| Compound | Space group | System | Method | Result | lab value |
|---|---|---|---|---|---|
| Li3Sb | Fm-3m | +0.5% uniaxial strain along [111] | LDA | volume per atom 16.4 Å³/atom | unstrained Li3Sb (Fm-3m): volume 17.64 Å³/atom (diffraction) |
| CdMgSSe | P3m1 | - | PBEsol | bulk modulus B 55 GPa | - |
| 3R-CuO2Y | - | - | PET-OMAD-S (machine-learned potential) | bulk modulus B 124 GPa | - |
| c-AsB | - | P = 6 GPa | GW (G0W0 from PBEsol) | theoretical smallest valence-to-conduction band gap at the same k-point 4.163 eV | AsB (zinc blende, F-43m) at ambient pressure: smallest direct gap 4.12 eV (300 K, spectroscopic ellipsometry) |
| rock-salt CaS | Fm-3m | (001)-plane biaxial strain: +1.5% | PBEsol | theoretical smallest valence-to-conduction band gap at the same k-point 3.015 eV | unstrained CaS (NaCl structure, Fm-3m): smallest direct gap 5.34 eV (2 K, at X) |
| cubic HfPtSi | F-43m | (001)-plane biaxial strain: +1.2% | vdW-DF-C09 | volume per atom 18.7 Å³/atom | unstrained HfPtSi (Pnma): volume 15.91 Å³/atom (diffraction) |
| TaP | P-6m2 | - | PBEsol | bulk modulus B 216 GPa | TaP (I41md): bulk modulus 225 GPa (synchrotron XRD in a diamond anvil cell) |
| hexagonal AlTi | P-6m2 | 1:1 superlattice | LDA | net spin moment 0.00 Bohr magnetons per atom | - |